Calculated properties

compound & space group & case & lab value & method & remark & result \\
\hline
Mn3CoSn4 & P4/mmm & - & - & rev-vdW-DF2+SOC & - & mean density of states in a window of roughly ±0.2 eV centred on E$_{F}$ 0.691 states/eV per atom; largest single-site spin moment (m$_{max}$) 3.101 Bohr magnetons; largest absolute orbital contribution to an atom's magnetic moment 0.047 Bohr magnetons \\
Cu$_{3}$Pt & Pmm2 & uniaxial strain ε = -3% along [010] & - & TASK & - & mean density of states in a window of roughly ±0.2 eV centred on E$_{F}$ 0.277 states/eV per atom; average Fermi velocity 7.237 10⁵ m/s \\
Ga$_{5}$PtU & P4/mmm & - & - & PBEsol+SOC & - & mean density of states in a window of roughly ±0.2 eV centred on E$_{F}$ 0.976 states/eV per atom; largest absolute orbital contribution to an atom's magnetic moment 0.604 Bohr magnetons \\
TiZrSi & I4/mmm & - & - & SCAN & - & mean density of states in a window of roughly ±0.2 eV centred on E$_{F}$ 0.914 states/eV per atom \\
SnPt & Pm$\bar{3}$m & - & - & AM05 & - & mean density of states in a window of roughly ±0.2 eV centred on E$_{F}$ 0.510 states/eV per atom; average Fermi velocity 7.673 10⁵ m/s; G$_{Hill}$ 12.61 GPa; aggregate Young's modulus Y (VRH) 36.75 GPa; ΔE relative to P63/mmc 266.1 meV/atom; Poisson's ratio ν$_{H}$ in the Hill approximation 0.457 \\
Ti$_{2}$ZrN$_{3}$ & I4/mmm & uniaxial strain ε = -1.5% along [110] & - & BLYP & - & mean density of states in a window of roughly ±0.2 eV centred on E$_{F}$ 0.416 states/eV per atom; energy relative to the unstrained structure 3.349 meV/atom; uniaxial stress (tension positive) -6.943 GPa \\
tin diselenide & R$\bar{3}$m & - & - & LDA & doubtful: it relaxed to a cell whose proportions differ from the given one's by over 8% & mean density of states in a window of roughly ±0.2 eV centred on E$_{F}$ 0.250 states/eV per atom; average Fermi velocity 3.574 10⁵ m/s; G$_{Hill}$ 18.01 GPa; aggregate Young's modulus Y (VRH) 46.34 GPa; C$_{11}$ 103.4 GPa; C$_{12}$ 33.32 GPa \\
Al$_{2}$Ag$_{5}$ & I4/mmm & - & - & HSE06 & - & mean density of states in a window of roughly ±0.2 eV centred on E$_{F}$ 0.208 states/eV per atom \\
InZn$_{2}$Sb$_{2}$ & I4/mmm & +2.4% biaxial strain in (110), no Poisson relaxation & - & HSE12s & - & mean density of states in a window of roughly ±0.2 eV centred on E$_{F}$ 0.282 states/eV per atom; energy relative to the unstrained structure 6.436 meV/atom; mean in-plane stress (negative in compression) 1.528 GPa \\
Pt4GeTe5 & R-3m & +1.2% biaxial strain in the (11-20) plane & - & PBEsol & - & mean density of states in a window of roughly ±0.2 eV centred on E$_{F}$ 0.477 states/eV per atom; energy relative to the unstrained structure 3.065 meV/atom; mean in-plane stress (negative in compression) 1.842 GPa \\
Al$_{3}$Pd$_{7}$ & C2/m & - & - & r²SCAN+SOC & - & mean density of states in a window of roughly ±0.2 eV centred on E$_{F}$ 0.289 states/eV per atom \\
ZnIn$_{2}$N & Cmcm & uniaxially strained by +3% along [100], zero transverse strain & - & PBEsol & - & mean density of states in a window of roughly ±0.2 eV centred on E$_{F}$ 0.227 states/eV per atom; energy relative to the unstrained structure 6.430 meV/atom; uniaxial stress (tension positive) 4.191 GPa \\
NbTaGe & I4/mmm & - & - & HSE12s & - & mean density of states in a window of roughly ±0.2 eV centred on E$_{F}$ 0.441 states/eV per atom; G$_{Hill}$ 63.80 GPa; aggregate Young's modulus Y (VRH) 172.4 GPa; C$_{11}$ 226.3 GPa; C$_{12}$ 193.5 GPa; C$_{13}$ 129.5 GPa \\
PdVN$_{2}$ & I$\bar{4}$2d & lattice parameters set to MnPdN$_{2}$ values & - & r2SCAN & - & mean density of states in a window of roughly ±0.2 eV centred on E$_{F}$ 0.627 states/eV per atom \\
AgCu & P2$_{1}$/m & - & - & HSE06 & - & mean density of states in a window of roughly ±0.2 eV centred on E$_{F}$ 0.262 states/eV per atom; average Fermi velocity 12.34 10⁵ m/s; G$_{Hill}$ 24.70 GPa; aggregate Young's modulus Y (VRH) 68.56 GPa; Poisson's ratio ν$_{H}$ in the Hill approximation 0.388; aggregate compressional wave velocity V$_{P}$ 3.764 km/s \\
PtCo$_{3}$Fe & P2$_{1}$/m & -1.5% (001) biaxial strain & - & HSE06 & - & mean density of states in a window of roughly ±0.2 eV centred on E$_{F}$ 0.301 states/eV per atom; spin polarization near E$_{F}$ -40.89 %; largest single-site spin moment (m$_{max}$) 3.348 Bohr magnetons \\
AuNi$_{2}$ZrHf & Cmmm & - & - & WC+SOC & - & mean density of states in a window of roughly ±0.2 eV centred on E$_{F}$ 0.588 states/eV per atom \\
gallium selenide & Fm$\bar{3}$m & - & - & PBEsol & - & mean density of states in a window of roughly ±0.2 eV centred on E$_{F}$ 0.397 states/eV per atom; average Fermi velocity 10.29 10⁵ m/s \\
FeCo3Pd3 & Imm2 & at 4 GPa & - & LDA & - & mean density of states in a window of roughly ±0.2 eV centred on E$_{F}$ 0.851 states/eV per atom; spin polarization near E$_{F}$ -65.35 %; largest single-site spin moment (m$_{max}$) 2.805 Bohr magnetons \\
mercuric oxide & R3m & lattice parameters set to CdO values & - & vdW-DF & - & mean density of states in a window of roughly ±0.2 eV centred on E$_{F}$ 0.103 states/eV per atom \\
CuIrSc$_{2}$ & Fm$\bar{3}$m & - & - & r2SCAN & - & mean density of states in a window of roughly ±0.2 eV centred on E$_{F}$ 0.548 states/eV per atom; average Fermi velocity 5.201 10⁵ m/s; G$_{Hill}$ 49.11 GPa; aggregate Young's modulus Y (VRH) 131.4 GPa; C$_{11}$ 181.0 GPa; C$_{12}$ 112.5 GPa \\
Pd$_{5}$MoSi$_{4}$ & P4/mmm & - & - & r2SCAN & - & mean density of states in a window of roughly ±0.2 eV centred on E$_{F}$ 0.433 states/eV per atom; G$_{Hill}$ 36.89 GPa; aggregate Young's modulus Y (VRH) 103.8 GPa; C$_{11}$ 229.7 GPa; C$_{12}$ 157.1 GPa; C$_{13}$ 171.1 GPa \\
Sn2TiSe5Te & P3m1 & - & - & LDA & - & mean density of states in a window of roughly ±0.2 eV centred on E$_{F}$ 0.272 states/eV per atom \\
AlTaCo$_{2}$ & P4/mmm & lattice parameters set to Ti$_{2}$TaAl values & unstrained AlTaCo2 (Fm-3m): ordered moment 0.75 μB (for Co) & LDA & - & mean density of states in a window of roughly ±0.2 eV centred on E$_{F}$ 0.845 states/eV per atom; average Fermi velocity 2.109 10⁵ m/s; spin polarization near E$_{F}$ -23.57 %; largest single-site spin moment (m$_{max}$) 0.805 Bohr magnetons \\
AlB2-type chromium diboride & P6/mmm & - & ordered moment 0.5 μB (for Cr, in a cycloidal order, by neutron scattering, on a very thin sample) & PBEsol+SOC & - & mean density of states in a window of roughly ±0.2 eV centred on E$_{F}$ 0.860 states/eV per atom; largest single-site spin moment (m$_{max}$) 0.557 Bohr magnetons; largest absolute orbital contribution to an atom's magnetic moment 0.014 Bohr magnetons \\
Al$_{6}$CuAgCo$_{2}$ & P3m1 & - & - & r²SCAN-L & - & mean density of states in a window of roughly ±0.2 eV centred on E$_{F}$ 0.360 states/eV per atom \\
CrMn3Ni2 & Amm2 & at 12 GPa & - & LDA & - & mean density of states in a window of roughly ±0.2 eV centred on E$_{F}$ 1.239 states/eV per atom \\
LaO$_{2}$ & Fm$\bar{3}$m & - & - & r2SCAN & doubtful: a missing or small moment may come from starting with too little spin, or none & mean density of states in a window of roughly ±0.2 eV centred on E$_{F}$ 1.902 states/eV per atom; average Fermi velocity 1.621 10⁵ m/s; ΔE relative to C2/m 354.3 meV/atom \\
Ir$_{3}$CoGe$_{2}$ & P$\bar{6}$m2 & lattice parameters set to PtIr$_{3}$Ge$_{2}$ values & - & PBEsol & - & mean density of states in a window of roughly ±0.2 eV centred on E$_{F}$ 0.672 states/eV per atom \\
Sr2Pt3CdSb4 & P-4m2 & - & - & LDA & - & mean density of states in a window of roughly ±0.2 eV centred on E$_{F}$ 0.290 states/eV per atom \\
GaAgU & P6$_{3}$/mmc & - & - & r2SCAN & - & mean density of states in a window of roughly ±0.2 eV centred on E$_{F}$ 0.691 states/eV per atom; spin polarization near E$_{F}$ 43.94 %; largest single-site spin moment (m$_{max}$) 2.933 Bohr magnetons \\
Ti$_{2}$Se$_{3}$ & R$\bar{3}$m & uniaxially strained by +2% along [11$\bar{2}$0], zero transverse strain & - & r²SCAN+rVV10 & - & mean density of states in a window of roughly ±0.2 eV centred on E$_{F}$ 0.732 states/eV per atom; energy relative to the unstrained structure 2.939 meV/atom; uniaxial stress (tension positive) 2.428 GPa \\